How well do first-principles methods describe L12 YPd3 (Pm-3m)?

Volume
- calculated, TM: 16.96 Å³/atom
- calculated, PET-OMAD-S (machine-learned potential): 16.68 Å³/atom
- calculated, PBE0: 17.2 Å³/atom
- calculated, HSE06: 17.19 Å³/atom
- calculated, LDA: 16.19 Å³/atom
- calculated, r²SCAN0: 16.98 Å³/atom
- calculated, MACE-MPA-0 (a learned potential that was trained on PBE), at its own relaxed structure and not DFT's: 18.1 Å³/atom
- calculated, revPBE+D3: 16.54 Å³/atom
- calculated, LAK: 18.47 Å³/atom
- calculated, r2SCAN: 17.17 Å³/atom
- calculated, r²SCANh: 17.08 Å³/atom
- calculated, PET-OMat-S (machine-learned potential): 17.56 Å³/atom
- calculated, PBEsol: 16.69 Å³/atom
- calculated, PBE: 17.59 Å³/atom
- lab: 16.89 Å³/atom (diffraction)
- lab: 16.74 Å³/atom (diffraction)

Formation energy
- calculated, HSEsol: -1.037 eV/atom
- calculated, PBE0: -1.049 eV/atom
- calculated, MACE-MPA-0 (a learned potential that was trained on PBE), at its own relaxed structure and not DFT's: -0.854 eV/atom
- calculated, optB86b-vdW: -0.892 eV/atom
- calculated, TM: -0.803 eV/atom
- calculated, PBE: -0.862 eV/atom
- calculated, r2SCAN: -0.883 eV/atom
- calculated, revPBE+D3: -0.869 eV/atom
- calculated, HSE06: -1.021 eV/atom
- calculated, PET-OMATPES (a learned potential that was trained on r²SCAN), at its own relaxed structure and not DFT's: -0.893 eV/atom
- calculated, HSE06+D3: -1.07 eV/atom
- calculated, PBEsol: -0.862 eV/atom
- calculated, r²SCAN+SOC: -0.893 eV/atom
- calculated, LDA: -0.892 eV/atom
- lab: -316 kJ/mol, or -0.8188 eV/atom (formation enthalpy, direct synthesis calorimetry)
- lab: -316 kJ/mol, or -0.819 eV per atom (formation enthalpy, give or take 0.067, by direct synthesis calorimetry)

Band gap
- calculated, AM05: 0.00 eV
- calculated, rev-vdW-DF2: 0.00 eV
- calculated, WC: 0.00 eV
- calculated, PBE: 0.00 eV
- calculated, LDA: 0.00 eV
- calculated, r2SCAN: 0.00 eV
- calculated, r²SCAN+rVV10: 0.00 eV
- calculated, SCAN: 0.00 eV
- calculated, TM: 0.00 eV
- calculated, LDA+SOC: 0.00 eV
- calculated, PBEsol: 0.00 eV
- calculated, sX-LDA: 0.00 eV
- calculated, r²SCAN+SOC: 0.00 eV
- calculated, HSE06: 0.00 eV
- lab: 0 eV (a metal, no gap)